{"compound": "In2C", "space_group": "P-3", "method": "r²SCAN", "formation energy [eV atom⁻¹]": 0.04}
{"compound": "Hf2Nb2C3", "space_group": "No. 12", "method": "r²SCAN", "formation energy [eV atom⁻¹]": -0.86}
{"compound": "TiRuO4", "space_group": "I41md", "method": "r2SCAN+U", "G [GPa]": 102, "Young modulus [GPa]": 268}
{"compound": "Cu4PdO5", "space_group": "No. 84", "method": "HSE06", "computed direct gap Eg^dir [eV]": 2.98, "ρ_calc [g/cm³]": 6.55, "E_compound − E_competing phases [meV per atom]": 0}
{"compound": "Ba2NiThO6", "space_group": "No. 12", "method": "r²SCAN", "computed energy band gap [eV]": 1.90}
{"compound": "LaInO3", "space_group": "No. 12", "method": "r²SCAN", "volume [Å^3/atom]": 16.9, "experimental value": "LaInO3 (Pnma): volume 13.97 Å³/atom (295 K, diffraction)"}
{"compound": "SrPtAl", "space_group": "No. 187", "system": "(11-23)-oriented surface", "method": "r²SCAN", "surface formation energy [J/m²]": 0.84}
{"compound": "YPO4", "space_group": "No. 115", "method": "r²SCAN", "net spin moment [μ_B/atom]": 0.00}
{"compound": "Mn3Ir7Al6", "space_group": "No. 99", "method": "r²SCAN", "highest magnetic moment on any atom [Bohr magnetons]": 3.74, "magnetic polarization J [T]": 0.00, "magnitude of the spin polarisation P at the Fermi energy [%]": 0.00, "energetic preference for ferromagnetism over the lowest-lying alternative ordering [meV per magnetic atom]": -105}
{"compound": "CuFeRh2O5", "space_group": "No. 187", "method": "r2SCAN+U", "remark": "the magnetic order is undecided", "net spin moment [μ_B/atom]": 0.00}
{"compound": "AgGaAl2", "space_group": "No. 166", "method": "the RPA on the volume (on r2SCAN's orbitals)", "equilibrium volume V0 within the random phase approximation (RPA) [Å^3/atom]": 16.88}
{"compound": "CrZrSe3F", "space_group": "C2/m", "method": "r2SCAN+rVV10", "volume [Å^3/atom]": 21.0}